DFT results

Calculations on ordered Sn₀.₂₅Ge₀.₇₅Te [Pm3̄m, no. 221] with r2SCAN yield a calculated electronic band gap of 0.00 eV. In the lab, Cu2CdSnS4 (I-42m) shows a band gap of 1.29 eV (stannite, direct). With TASK, we obtain for stannite-type copper cadmium tin sulphide a calculated electronic band gap of 0.84 eV. With GFN1-xTB (tight binding), we obtain for ordered In₀.₂₅Al₀.₇₅P [Amm2, no. 38] (at 1.5 GPa) a volume per atom of 22.3 A^3/atom. Measurements on AgGaS2 (I-42d) find a band gap of 2.62 eV (298 K). With HSE06, we obtain for silver gallium disulfide (AgGaS₂) [R3m, no. 160] a calculated electronic band gap of 1.65 eV. With HSE06, we obtain for AgPd₂Sc₃ [P4/mmm, no. 123] a K0 of 103 GPa. With PBEsol, we obtain for Ni₅Ti [Cmmm, no. 65] (-3% uniaxial strain along [001], other dimensions held) an average DOS within approximately ±0.2 eV of the Fermi level of 1.015 states/eV per atom, a strain energy of 9.578 meV/atom and an axial stress under uniaxial loading (tensile positive) of -9.678 GPa. Measurements on Cs2O (R-3m) find a volume of 33.10 Å³/atom (diffraction). Calculations on dicesium oxide (Cs₂O) [Fm3̄m, no. 225] with LDA yield a volume per atom of 27.9 A^3/atom. With DD-r2SCANH, we obtain for Tl₂Au₂I₃Br₅ [P1, no. 1] (-1.5% biaxial strain in the (001) plane) a calculated electronic band gap of 1.21 eV. As measured, CoPt (phase not stated) has a band gap of 0 eV (metallic, no gap). With PBEsol+SOC, we obtain for L10 CoPt [P4/mmm] a calculated electronic band gap of 0.00 eV. Calculations on NbInF₆ [Fm3̄m, no. 225] with PBEsol yield a volume per atom of 24.9 A^3/atom. With LDA, we obtain for ordered Ba₀.₅Ca₀.₅F [R3̄m, no. 166] (+1.6% uniaxial strain along [11-20]) a strain energy of 0.767 meV/atom and an axial stress under uniaxial loading (tensile positive) of 0.715 GPa. Calculations on Zn₃PtY₃Si₂ [P6̄2m, no. 189] with r2SCAN yield a phonon-limited in-plane resistivity ρab at room temperature of 68.90 μΩ·cm, a ρc (phonon-limited, 300 K) of 63.86 μΩ·cm, an electron-phonon coupling strength λ of 0.477 and an electron mean free path (EMFP) at room temperature of 4.358 nm.